DFT results

CdAs<sub>2</sub> (cadmium diarsenide) [I4<sub>1</sub>22], biaxial ε<sub>∥</sub> = -1%, (001) plane
functional: PBE0
calculated smallest direct gap: 2.079 eV

Ag<sub>2</sub>CdGeS<sub>4</sub> [I-4], biaxial ε<sub>∥</sub> = +2.25%, (001) plane
functional: DD-RSH-CAM
calculated smallest direct gap: 2.443 eV
experiment: unstrained Ag2CdGeS4 (Pna21): band gap 2.32 eV (UV/vis/NIR diffuse reflectance)

2H-silver aluminate, [0001] axis strained uniaxially by +1%
functional: MS-PBEl
calculated smallest direct gap: 2.644 eV

CsK<sub>2</sub>ScP<sub>2</sub>O<sub>8</sub> [P-3m1], [11-20] axis strained uniaxially by -2.4%
functional: HSEsol
calculated smallest direct gap: 6.530 eV
energy relative to the unstrained cell: 3.559 meV/atom
uniaxial stress, positive in tension: -3.244 GPa

KF<sub>2</sub>H [P6<sub>3</sub>/mmc]
functional: GW (G0W0@PBE)
calculated smallest direct gap: 11.08 eV

ZnIn<sub>2</sub>SnN<sub>4</sub> [I-4]
functional: hybrid DFT (HSE06)
calculated smallest direct gap: 0.797 eV

YAgPb<sub>2</sub>S<sub>4</sub> [P2/m]
functional: RS-DDH
calculated smallest direct gap: 1.901 eV

Al<sub>2</sub>NP [Pmc2<sub>1</sub>]
functional: DFT-PBEsol
calculated smallest direct gap: 0.622 eV